rhombohedral BiFeO3 (R3c): calculated and measured properties

Lattice constant a: lab: 5.57 Å (rhombohedrally distorted perovskite, 298 K, hexagonal axes); 5.578 Å (rhombohedral, powder, XRD Rietveld) | calculated: PBEsol 5.545 Å; LAK 5.652 Å; r²SCAN 5.575 Å; PBE 5.619 Å; B3LYP 5.641 Å; r2SCAN0 5.56 Å; optB86b-vdW 5.581 Å; HSE06 5.577 Å; optB88-vdW 5.602 Å; LDA 5.482 Å; BEEF-vdW 5.655 Å; PBE+U 5.619 Å; revPBE 5.664 Å; PBE0 5.578 Å
Pressure slope of the gap: lab: -58 meV/GPa (rhombohedral, single crystal, below 3.4 GPa, optical absorption under pressure) | calculated: r2SCAN+U -10.7 meV/GPa
C44: lab: 40 GPa (by acoustic pump-probe spectroscopy, on a single crystal) | calculated: BEEF-vdW 24.5 GPa; PBE 25.8 GPa; r2SCAN0 33.8 GPa; PBEsol 35.7 GPa; PBE0 28.1 GPa; PBE+D3 34.7 GPa; r2SCANh 32.9 GPa; vdW-DF3-opt2 36.4 GPa; r2SCAN+U 39 GPa; LDA 40.3 GPa; vdW-DF-cx 38.8 GPa; r2SCAN+rVV10 40 GPa; HSE06 28.5 GPa; r²SCAN 32.7 GPa
Néel temperature: lab: 370 °C, or 643 K (rhombohedrally distorted perovskite); 673 K (approximate, G-type); 650 K (approximate, neutron diffraction); 640 K (rhombohedrally distorted perovskite, G-type) | calculated: r²SCAN 653 K; r2SCAN linear response, Monte Carlo 655 K; r2SCAN+U fit to orders, Monte Carlo 545 K
Volume: lab: 12.47 Å³/atom (295 K, diffraction) | calculated: r2SCAN+D4 12.32 Å³/atom; SevenNet-l3i5 (machine-learned potential) 12.94 Å³/atom; WC 12.12 Å³/atom; PBE+D3 12.42 Å³/atom; r²SCAN 12.45 Å³/atom; HSEsol 12.11 Å³/atom; BEEF-vdW 13.04 Å³/atom; vdW-DF-C09 12.11 Å³/atom; PET-OMat-S+D3(BJ) (machine-learned potential) 12.58 Å³/atom; PBE 12.78 Å³/atom; PBEsol 12.11 Å³/atom; PBEsol0 12.11 Å³/atom; HSE06 12.55 Å³/atom; PBEsol+U 12.13 Å³/atom
Lattice constant c: lab: 13.857 Å (powder X-ray diffraction); 13.865 Å (powder XRD); 13.875 Å (ceramic, phase in multiphase sample milled 5 h and sintered at 850 °C, XRD Rietveld refinement); 13.75 Å (rhombohedral perovskite, 298 K, X-ray diffraction) | calculated: PBE0 13.97 Å; PBEsol 13.63 Å; r2SCAN+D3 13.77 Å; vdW-DF2 14.39 Å; optB88-vdW 13.83 Å; PBE 14.02 Å; r2SCAN+U 13.91 Å; HSEsol 13.74 Å; r²SCAN 13.85 Å; LDA 13.35 Å; rev-vdW-DF2 13.76 Å; HSE06 13.98 Å; HSE06+D3 13.73 Å; B3LYP 14.28 Å
Bulk modulus: lab: 100 GPa (powder, synchrotron XRD in a diamond anvil cell at room temperature) | calculated: LDA, Reuss's bound, as under hydrostatic pressure 116 GPa; PBE 94 GPa; r2SCAN+D4 116 GPa; HSE06 96 GPa; vdW-DF3-opt2 114 GPa; r2SCAN+U+rVV10 124 GPa; AM05 106 GPa; PBE0 96.6 GPa; r²SCAN 109 GPa; LDA 124 GPa; HSEsol, Reuss's bound, as under hydrostatic pressure 111 GPa; vdW-DF-cx, Reuss's bound, as under hydrostatic pressure 112 GPa; HSE06, Reuss's bound, as under hydrostatic pressure 91.6 GPa; vdW-DF3-opt2, Reuss's bound, as under hydrostatic pressure 108 GPa
C11: lab: 215 GPa (by acoustic pump-probe spectroscopy, on a single crystal) | calculated: PBE0 218 GPa; PBE+U 204 GPa; vdW-DF3-opt2 219 GPa; AM05 211 GPa; HSE06 217 GPa; revPBE+D3 212 GPa; PBEsol 222 GPa; PBE 193 GPa; LDA 236 GPa; r²SCAN 223 GPa; rVV10 209 GPa; rev-vdW-DF2 217 GPa; PBE+D3 213 GPa; r2SCANh 228 GPa